When Au2ZnGeS2Se2 (space group Fmm2, #42) is calculated with LDA, the atomic volume is 22.3 Å³ per atom.
When In2Al6As7P (space group P3m1, #156) is calculated with r²SCAN, the atomic volume is 23.9 Å³ per atom.
We ran PET-OMAD-S (machine-learned potential) on Sc8HfP6 (space group R-3, #148) (pressure: 1.5 GPa) and found that its atomic volume is 19.5 Å³ per atom.
When FeRu2Ga (space group Fm-3m, #225) (pressure: 6 GPa) is calculated with LAK (remark: doubtful), the atomic volume is 13.5 Å³ per atom.
We ran PET-MAD-S 1.6+D3(BJ) (machine-learned potential) on In4Ga2Se5S (space group P3m1, #156) (uniaxial strain ε = +2.4% along [1-100]) and found that its atomic volume is 27.4 Å³ per atom.
When tetragonal BiOBr (space group P4/nmm) is calculated with optB88-vdW, the atomic volume is 21.7 Å³ per atom. Experiment gives it a volume of 20.64 Å³/atom (diffraction).
When PtPd3Ni4 (space group I4/mmm) is calculated with EAM (force field), the atomic volume is 12.9 Å³ per atom.
When C2H7N3S2 (space group P-1, #2) (pressure: 3 GPa) is calculated with r2SCAN+D3(BJ), the atomic volume is 8.6 Å³ per atom.
When Rb2CoF4 (space group I4/mmm, #139) is calculated with r²SCAN, the atomic volume is 16.6 Å³ per atom.
When Ti3Re8Al (space group P3m1, #156) is calculated with MACE-MPA-0 (machine-learned potential), the atomic volume is 16.3 Å³ per atom.
We ran PET-OMat-S+D3(BJ) (machine-learned potential) on CH8N4O4S (space group P-1, #2) and found that its atomic volume is 9.0 Å³ per atom.
When tin ditelluride (SnTe2) (space group P63mc, #186) (uniaxial strain ε = +3% along [0001]) is calculated with r2SCAN+D3(BJ), the atomic volume is 32.3 Å³ per atom.